{"formula": "Pr₂SiB₅", "sg": "No. 65", "xc": "DFT-PBE", "density [g/cm³]": 5.64, "states at Fermi level [per eV per atom]": 0.24}
{"formula": "AgPb2ReO6", "sg": "P-1", "xc": "DFT (r2SCAN)", "density [g/cm³]": 7.43, "energy above competing phases [meV/atom]": 6, "cohesive energy [eV/atom]": 4.67}
{"formula": "SrEuSe₂", "sg": "No. 141", "xc": "DFT (r2SCAN)", "formation energy [eV per atom]": -2.34}
{"formula": "Ba₂YTaO₆", "sg": "No. 225", "xc": "hybrid DFT (HSE06)", "theoretical band gap [eV]": 4.98, "observed": "band gap 4.6 eV (powder, diffuse reflectance)"}
{"formula": "RbBiFe₂O₅", "sg": "No. 123", "xc": "DFT (r2SCAN)", "magnetisation μ0M in r2SCAN [T]": 0.00}
{"formula": "AgYS₂", "sg": "No. 227", "xc": "hybrid DFT (HSE06)", "theoretical least direct gap [eV]": 3.32}
{"formula": "sinoite (Si₂ON₂)", "xc": "diffusion Monte Carlo on cohesion (with LDA's fixed nodes)", "cohesive energy by diffusion Monte Carlo [eV per atom]": 6.23}
{"formula": "BaCrS₂", "sg": "No. 129", "xc": "DFT-PBE", "formation energy [eV per atom]": -1.31}
{"formula": "MnF₃", "sg": "No. 15", "xc": "hybrid DFT (HSE06)", "narrowing of the HSE06 gap on aligning the spins [eV]": 0.95, "HSE06 gap with parallel spins [eV]": 2.38}
{"formula": "KFeCoP₂", "sg": "No. 119", "case": "double counting: fixed, kelvin: 600", "xc": "PBEsol+DMFT at 600 K with a fixed double counting", "magnetic ions' share of the states at the poorer edge of the gap by DMFT, taken as 0 if there is no gap or a wide band sets it [%]": 0.0}
{"formula": "HfMoC₂", "sg": "No. 62", "xc": "DFT (r2SCAN)", "magnetic moment [μB per atom]": 0.00}
{"formula": "SiNH", "sg": "No. 29", "xc": "DFT-PBE", "volume [Å³ per atom]": 14.2}
{"formula": "half-Heusler TiRhSb", "xc": "hybrid DFT (HSE06)", "theoretical least direct gap [eV]": 2.40}
{"formula": "TiNbF8", "sg": "Cmmm", "xc": "DFT (r2SCAN)", "largest atomic moment [μB]": 0.33, "magnetisation [T]": 0.00, "lead of parallel spins over the best other order [meV per magnetic atom]": -20}
{"formula": "Y₂MnRuO₇", "sg": "No. 74", "xc": "r2SCAN+U", "formation energy [eV per atom]": -2.74}
{"formula": "CuCr₄VS₈", "sg": "No. 8", "xc": "DFT (r2SCAN)", "formation energy [eV per atom]": -0.99}
{"formula": "YAlO3", "sg": "Pnma", "xc": "DFT (r2SCAN)", "theoretical least direct gap [eV]": 6.26}
{"formula": "Th4Ni3Rh", "sg": "P21/m", "xc": "DFT-PBEsol", "magnetic moment [μB per atom]": 0.00}
{"formula": "RbB₂F₇", "sg": "No. 8", "xc": "r2SCAN0", "magnetic moment [μB per atom]": 0.00}
{"formula": "BaCu₂Cd(CN)₆", "sg": "No. 1", "xc": "DFT (r2SCAN)", "magnetic moment [μB per atom]": 0.00}
{"formula": "Ag₂VO₄", "sg": "No. 12", "xc": "DFT (r2SCAN)", "density [g/cm³]": 5.96, "energy above competing phases [meV/atom]": 43, "cohesive energy [eV/atom]": 4.45}
{"formula": "Ba₃Hf₂GeO₉", "sg": "No. 164", "xc": "DFT (r2SCAN)", "volume [Å³ per atom]": 13.6}
{"formula": "Pb2BrCl3", "sg": "Pmn21", "xc": "r2SCAN+rVV10", "theoretical least direct gap [eV]": 3.98}
{"formula": "KAgO", "sg": "No. 139", "xc": "hybrid DFT (HSE06)", "magnetic moment [μB per atom]": 0.00}